Relaxed structures from a DFT study of Pd on Ti's site in Pb2ZrTiO6 (R3m)

They can include metastable forms and reference structures, such as a clean host or a free molecule. Learned potentials proposed many of the starting structures, and made any amorphous part.

A periodic cell (O36Pb12PdTi5Zr6, charge -1, atomic moments summing to 1 μB), relaxed in r2SCAN:
60
Lattice="5.7339 -6.621 -4.7477 -2.867 8.2762 -4.7477 5.7339 6.621 4.7477" pbc="T T T"
O 4.156 2.702 -7.785
O 3.033 0.07 -7.625
Pd 2.869 1.654 -6.359
O 5.619 -1.676 -5.283
O 4.447 0.967 -5.283
O 2.677 3.359 -5.259
O 4.362 5.678 -5.305
O 1.486 5.936 -5.284
O 7.217 5.875 -5.308
Pb 0.097 3.312 -4.821
Pb 5.705 3.258 -4.822
Zr 5.734 -0.007 -3.869
Zr 8.616 4.949 -3.885
Zr 2.881 4.966 -3.878
O 4.111 -0.722 -2.863
O 5.927 1.766 -2.892
O 1.249 4.235 -2.876
O 2.996 6.725 -2.872
O 3.023 -3.224 -2.846
O 7.161 -0.989 -2.837
O 4.289 3.936 -2.85
O 7.007 4.251 -2.825
O 1.417 8.917 -2.847
O 7.112 8.925 -2.814
O 4.129 9.197 -2.843
Pb 5.764 -3.369 -2.458
Pb 2.895 1.688 -2.517
Pb 8.652 1.686 -2.461
Pb 5.825 6.594 -2.417
Pb 0.026 6.707 -2.446
Ti 2.878 -1.661 -1.502
Ti 8.613 -1.65 -1.49
Ti 0.017 3.34 -1.513
Ti 5.757 3.308 -1.512
Ti 2.892 8.275 -1.494
O 2.696 -0.013 -0.577
O 4.401 2.294 -0.629
O 1.539 2.618 -0.637
O 7.248 2.597 -0.551
O 1.511 7.314 -0.559
O 8.443 -0.018 -0.523
O 10.153 2.317 -0.535
O 5.508 4.879 -0.5
O 7.133 7.103 -0.495
O 4.315 7.525 -0.528
O 2.706 9.904 -0.524
O 4.384 12.254 -0.545
Pb 5.785 -0.038 -0.058
Pb 0.079 0.084 -0.098
Pb 2.863 5.021 -0.05
Pb 8.574 5.059 -0.074
Zr 2.949 1.7 0.815
Zr 8.6 1.669 0.871
Zr 5.718 6.609 0.904
O 3.028 3.437 1.849
O 7.119 5.548 1.932
O 4.095 5.882 1.922
O 5.871 8.367 1.882
O 4.272 10.551 1.929
Pb 5.767 3.34 2.3
